According to MACE-MPA-0 (machine-learned potential), Sc₂RuZn₂ [I4/mmm, #139] has a mean atomic volume of 16.9 A^3/atom.
At the SCAN+rVV10 level, TiNb₂Mo₅ [I4/mmm, #139] shows a formation energy per atom of -0.11 eV per atom.
At the PET-MAD-S 1.6 (machine-learned potential) level, Ba₆Pt₂Au [P3̄1m, #162] shows a K0 of 19 GPa.
According to PET-OMAD-S (machine-learned potential), a neutral H interstitial in Pd2InO4 [I41/a] (28-atom cell, from the pure elements) has a formation energy E_f of -0.70 eV.
According to HSE06 hybrid DFT, the Sc₂Zr₃Ni₂ (001) surface [C2/m, #12] (t_film = 15.0 Å) has a work function φ of 3.17 eV.
According to r2SCAN+rVV10, the Ir₄Ni₅ (110) surface [I4/mmm, #139] (t_film = 11.0 Å) (remark: doubtful: it includes the strain energy of another functional's geometry) has a surface energy per unit area of 3.13 J/m2.
According to PET-OMat-S (machine-learned potential), a neutral Pd vacancy (next to 2 Mg, 8 Pd and 2 W) in MgWPd6 [P4/mmm] (32-atom cell, from the pure elements) has a formation energy E_f of 2.01 eV.
According to HSE12s, substitutional chlorine on the oxygen site (site 4 of 6) in Ca₂LaRuO₆ [Pc, #7] (site fraction 1/24) (remark: not the ground state; doubtful) has a calculated widest band gap in the vicinity of the Fermi level of 1.653 eV.
According to r2SCAN meta-GGA, YVOSe₂ [C2/m, #12] has a density of states within about 0.4 eV of the Fermi energy of 0.235 states/eV per atom, a near-EF spin polarization of 90.19 % and a largest atomic spin magnetic moment of 1.945 μB.
At the HSE06 hybrid DFT level, the (100) surface of LaPt2B2C [I4/mmm] (7.7 Å film) (remark: doubtful: it includes the strain energy of another functional's geometry) shows a surface energy per unit area of 1.85 J/m2.
At the EAM (force field) level, FeCoNi₂ [Pm, #6] (remark: doubtful: it relaxed to a cell whose proportions differ from the given one's by over 8%) shows a Hill shear modulus of 63.57 GPa, a Young's modulus (Voigt–Reuss–Hill average) of 168.6 GPa, a highest Gamma-point phonon wavenumber of the calculated cell of 313.0 cm-1, a Voigt-Reuss-Hill Poisson ratio ν_VRH of 0.326, a longitudinal wave speed cL in a polycrystal of 5.334 km/s and a transverse acoustic velocity vT in polycrystalline form of 2.709 km/s.
At the r2SCAN+rVV10 level, neutral antisite nickel on the copper sublattice in LaYNiCu [Amm2, #38] (24-atom supercell) shows a density of states within about 0.4 eV of the Fermi energy of 0.779 states/eV per atom.
According to r2SCAN meta-GGA, Pd substituting for Ir (13-fold site) in Ti2Ir6B [P4/mmm] (1 in 24) has a density of states within about 0.4 eV of the Fermi energy of 0.369 states/eV per atom.
At the r2SCAN meta-GGA level, a neutral missing oxygen atom (next to 2 Ni and 2 Zn) in NiZn₂O₄ [Imma, #74] (28-atom supercell) shows an average outward relaxation of the first-neighbor shell around the defect of 0.256 Å and a largest host-atom relaxation distance of 0.716 Å.
According to HSE06 hybrid DFT, Mn₃N₂ [I4/mmm, #139] has a largest atomic spin magnetic moment of 3.491 μB. In the lab, Mn3N2 (I4/mmm) shows an ordered moment of 3.4 μB (for Mn, 11 K, neutron powder diffraction).
According to DFT (PBEsol), the (001) surface of CsPO2H2 [Pnma] (11.9 Å film) has a conduction band minimum below the vacuum level of 0.66 eV.
According to HSE06 hybrid DFT, the (110) surface of Co2GaGe [Fm-3m] (6.1 Å film) has a calculated electronic band gap of 0.00 eV.
At the r2SCAN meta-GGA level, Fe₃Co₅Pt [Imm2, #44] shows a density of states within about 0.4 eV of the Fermi energy of 0.804 states/eV per atom, a near-EF spin polarization of -67.89 % and a largest atomic spin magnetic moment of 2.947 μB.
According to HISS, a 2D slab of SbAsO₃ [P2₁/c, #14] (2 layers thick) has a conduction band minimum below the vacuum level of 1.53 eV.
At the DFT-LDA level, the (11-20) surface of AlBNP [P3m1] (9.5 Å film) shows a conduction band minimum below the vacuum level of 3.63 eV.
At the DFT (PBEsol) level, Sn substituting for V in MgV2O6 [C2/m] (1 in 12) (remark: doubtful: a label or description may not fit the structure that was computed) shows a lattice parameter a of 9.919 Å, a b of 3.475 Å, a lattice constant c of 7.030 Å, an average distance from the impurity site to the 5 nearest atoms of 2.008 Å and a volume change per atom of 1.191 %.
According to r2SCAN meta-GGA, a (001) slab of ScZr₂Fe (slab thickness of about 8 Å, surface indexed in the ordered cell) has a density of states within about 0.2 eV of the Fermi energy of 1.290 states/eV per atom.
At the r2SCAN meta-GGA level, the IrPt (101̄1) surface [R3̄m, #166] (t_film = 7.1 Å) shows a density of states within about 0.2 eV of the Fermi energy of 1.382 states/eV per atom.
According to HSE06 hybrid DFT, Ti substituting for Mo (site 1 of 3) in Mo3VS3Se5 [P3m1] (1 in 9) (remark: doubtful: it includes the strain energy of another functional's geometry) has a ΔE_sub of -0.30 eV.